DFT results

cubic Cs3Sb, (110) plane strained biaxially by +2.4%, remaining dimensions unchanged by PBE+D3(BJ) => energy difference ΔE with respect to the unstrained lattice 4.613 meV per atom, direction-averaged in-plane stress σip (positive for tension) 0.587 GPa
orthorhombic TlSbI4 (Cmmm, orthorhombic) by DFT (PBEsol) => mean atomic volume 44.4 Å3/atom
Bi2Te3-type In2Te3, at the lattice parameters of Sb2Te3 by r2SCAN+rVV10 => density of electronic states g(E) within roughly 0.2 eV on either side of the Fermi level 0.340 states/eV per atom
trigonal intermetallic LiAgSn2 (P-3m1, trigonal) by DFT (PBE) => mean atomic volume 23.4 Å3/atom
trigonal ordered Ga0.5Al0.5N (P3m1, trigonal), -2.25% [0001] uniaxial strain by PET-OMat-S (machine-learned potential) (remark: without LO-TO splitting) => highest phonon wavenumber at q = 0 (without LO–TO splitting) 709 cm⁻¹
orthorhombic Au2O3 (gold oxide) (Fdd2, orthorhombic) by DFT (PBE) => cell parameter a 10.59 Å, lattice parameter b 12.97 Å, lattice parameter c 4.047 Å, density 10.55 g/cm³, ⟨dNN⟩ 2.000 Å [experiment: a = 10.52, b = 12.827, c = 3.838 Å (diffraction, on the paper's own axes), density = 10.61 g/cm³]
rhombohedral Li2TaNbO6 (lithium tantalum niobium oxide) (R-3, rhombohedral), +1% [1-100] uniaxial strain by DFT (PBEsol) (remark: doubtful) => hole conductivity effective mass (directional harmonic mean) 1.808 mₑ
GeSn5N8 (Pm) by DFT (PBEsol) => mean atomic volume 15.6 Å3/atom
GeSe, sheet, biaxial in-plane strain ε = +1.5% by HSEsol => E_vac − E_VBM 4.79 eV
Al2TeSe (R3m) by PBE+D3(BJ) => wavenumber of the lowest-lying optical phonon at the Brillouin zone centre (negative if imaginary) 21.38 cm⁻¹
monoclinic In4GaAlP6 (indium gallium aluminum phosphide) (Cm, monoclinic) by DFT (PBEsol) => shortest Ga–X distance (X in the first shell) 2.393 Å, longest Ga bond length in the first coordination shell 2.398 Å
orthorhombic K2BaSi4 (potassium barium silicide) (Ima2, orthorhombic), (001) plane strained biaxially by +1.5%, remaining dimensions unchanged by HSEsol => theoretical band-gap energy 1.72 eV
InGaTe2 (P4/mmm) by PET-OMAD-S (machine-learned potential) => E_f -0.24 eV per atom
trigonal ordered Mg0.25Zn0.75O (P3m1, trigonal), -2% [0001] uniaxial strain by PBE0@PBE => theoretical band-gap energy 3.78 eV [experiment: Mg0.25Zn0.75O (alloy, wurtzite, P63mc): band gap = 3.8 eV (film, 300 K, optical absorption)]
trigonal ordered Ta0.5Nb0.5N (P3m1, trigonal), -2% [11-20] uniaxial strain by rSCAN => density of electronic states g(E) within roughly 0.4 eV on either side of the Fermi level 0.159 states/eV per atom, energy difference ΔE with respect to the unstrained lattice 7.421 meV per atom, uniaxial stress σ (positive in tension) -11.40 GPa
Cr4C3N (Pm-3m) by DFT (PBEsol) (remark: not the ground state) => elastic stiffness coefficient c44 95.00 GPa, highest spin moment of any atom 1.471 μB